- cubic Nb-Co-Pb compound NbCoPb (F-43m, #216): DFT (PBEsol) volume 17.8 Å³ per atom
- hexagonal Ti-Co compound Ti5Co3 (P63/mcm, #193), neutral titanium interstitial, 32-atom supercell, Co-rich conditions: r2SCAN+rVV10 defect formation energy 1.81 eV
- cubic Cs2SiF6 (Fm-3m, #225): DFT (PBEsol) energy of formation -3.22 eV per atom [experimental value: formation enthalpy = -2801 kJ/mol (298 K)]
- rhombohedral Co-Pd-Ni compound Co3PdNi3 (R3, #146), zinc dopant on a palladium site, 1 in every 4 substituted: DFT (r2SCAN) density of states within about 0.4 eV of the Fermi level 0.935 states/eV per atom, spin polarisation near the Fermi level -71.37 %, net spin moment of the cell 31.18 μB, largest spin moment on one atom 2.008 μB
- C14 HfFe2 (P63/mmc), (10-10) surface, 12.6 Å film: r2SCAN+rVV10 computed band gap 0.00 eV
- hafnium tin selenide (Hf2SnSe6), lead dopant on a tin site in a sheet, 1 in every 4 substituted: hybrid DFT (HSE06) lattice constant a 6.596 Å, height between the outermost atoms 3.185 Å, mean distance from the doped site to its 6 nearest neighbours 2.799 Å, change in area per atom 0.494 %
- FeRuCo8Cu6 (Fmmm): DFT (r2SCAN) density of states within about 0.4 eV of the Fermi level 0.584 states/eV per atom, spin polarisation near the Fermi level -51.33 %, largest spin moment on one atom 2.991 μB
- orthorhombic barium lead fluoride (Ba2PbF6) (Immm, #71): DFT (r2SCAN) lattice constant a 4.319 Å, lattice constant b 6.097 Å, lattice constant c 12.90 Å, density 5.824 g/cm³, mean distance to the nearest neighbour 2.599 Å, mean distance from Ba to its 8 nearest neighbours 2.666 Å
- orthorhombic Ta-Ru-Cu compound Ta3Ru4Cu (Pmmm, #47), neutral missing copper atom, 32-atom host supercell: DFT (r2SCAN) density of states within about 0.4 eV of the Fermi level 0.377 states/eV per atom
- tetragonal Pd-Zn-Ga-Sn compound Pd4Zn2GaSn (P4/mmm, #123), neutral missing zinc atom (14-fold site), 32-atom host supercell: DFT (PBEsol) density of states within about 0.4 eV of the Fermi level 0.390 states/eV per atom
- delafossite PdCoO2 (R-3m), (11-20) surface, 8.4 Å film: BEEF-vdW work function 4.80 eV [experimental value: PdCoO2 (R-3m): work function = 7.8 eV (single crystal, (0001) face, scanning tunnelling microscopy)]
- monoclinic indium gallium aluminum phosphide (In3Ga2Al3P8) (Pm, #6), neutral phosphorus interstitial, 32-atom host supercell: r2SCAN+D3(BJ)-ATM (remark: doubtful) net spin moment of the cell 1 μB, largest spin moment on one atom 0.188 μB
- tetragonal Al2CS (I-42d, #122), (110) slab, 8.9 Å thick film: r2SCAN+D3(BJ) (remark: doubtful: it includes the strain energy of another functional's geometry) surface energy 1.83 J/m²
- La2Sb (Pnma): DFT-LDA (remark: doubtful: it includes the strain energy of another functional's geometry) energy of formation -0.86 eV per atom [experimental value: La2Sb (I4/mmm): formation enthalpy = -293.8 kJ/mol (300 K, direct-reaction isoperibol calorimetry)]
- tetragonal barium iron selenide (BaFe2Se4) (I4/m, #87), (101) slab, 8.6 Å thick film: DFT (PBEsol) (remark: not the ground state; doubtful) density of states within about 0.2 eV of the Fermi level 0.936 states/eV per atom
- trigonal barium zirconium tantalum oxide (Ba3Zr2TaO9) (P-3m1, #164), fluorine dopant on an oxygen site (next to 2 Zr), 1 in every 18 substituted: v2-sregTM density of states within about 0.4 eV of the Fermi level 0.224 states/eV per atom
- MnSnSe4 (P2/m): DFT (r2SCAN) (remark: doubtful: it includes the strain energy of another functional's geometry) energy of formation -0.51 eV per atom
- tetragonal cerium ruthenium silicide (CeRuSi3) (I4mm, #107): DFT (r2SCAN) energy of formation -0.73 eV per atom
- tetragonal Ti-Fe-Ga compound Ti3Fe4Ga (P4/mmm, #123), (110) slab, 4.1 Å thick film: PBEsol+SOC (remark: doubtful) surface energy 2.30 J/m²
- tetragonal Zr-Pd-In compound ZrPdIn2 (P4/mmm, #123), neutral zirconium antisite on the palladium site, 32-atom host supercell: DFT (r2SCAN) mean outward shift of the defect site's first shell of neighbours 0.117 Å, largest shift of a host atom 0.118 Å
- hexagonal Ca-Ni-Ga compound CaNi2Ga (P63/mmc, #194), (11-20) slab, 10.2 Å thick film: hybrid DFT (HSE06) computed band gap 0.00 eV
- triclinic tin germanide (Sn5Ge11) (P1, #1), neutral missing germanium atom (site 11 of 11), 48-atom supercell, Ge-rich conditions: hybrid DFT (HSE06) (remark: doubtful: it includes the strain energy of another functional's geometry) defect formation energy 1.39 eV
- PdF5 (C2/c), neutral H interstitial, 36-atom cell: HISS density of states within about 0.4 eV of the Fermi level 0.371 states/eV per atom
- Co3Pt2Al (P4/mmm), (110) surface, 7.6 Å film: r2SCAN+rVV10 (remark: doubtful: it includes the strain energy of another functional's geometry) surface energy 2.30 J/m²
- half-Heusler VRuSb (F-43m), (110) surface, 6.3 Å film: hybrid DFT (HSE06) electron affinity 4.22 eV
- monoclinic As2SeSBr2 (Pm, #6): HSE06+D3 density 4.362 g/cm³, mean distance to the nearest neighbour 2.498 Å, mean distance from S to its 3 nearest neighbours 2.436 Å, mean distance from Se to its 3 nearest neighbours 2.548 Å
- monoclinic AlGa5As3Sb3 (Pm, #6), neutral missing gallium atom (site 2 of 5), 24-atom host supercell: DFT (PBEsol) computed gap between filled and empty levels 0.000 eV
- VCo8 (I4/mmm): DFT (r2SCAN) (remark: doubtful) volume 11.0 Å³ per atom
- Hf5MoN6 (P-6m2), neutral Hf vacancy (site 3 of 3), 48-atom cell: hybrid DFT (HSE06) density of states within about 0.4 eV of the Fermi level 0.274 states/eV per atom
- monoclinic PtRaBr5Cl (Cm, #8): DFT (PBEsol) hole mass (harmonic mean over directions) 1.362 m_e, energy of mixing from RaPtCl6 and RaPtBr6 in the R-3m structure 2.645 meV/atom
- monoclinic WTl2Cl4Br2 (C2/m, #12), neutral missing bromine atom, relative to the pure elements, supercell of 36 atoms: r2SCAN+SOC (remark: doubtful: it includes the strain energy of another functional's geometry) defect formation energy 2.84 eV
- triclinic W3TaS7Te (P1, #1), bromine dopant on a sulfur site (site 3 of 7), 1 in every 14 substituted: r2SCAN+D3(BJ) density of states within about 0.4 eV of the Fermi level 0.188 states/eV per atom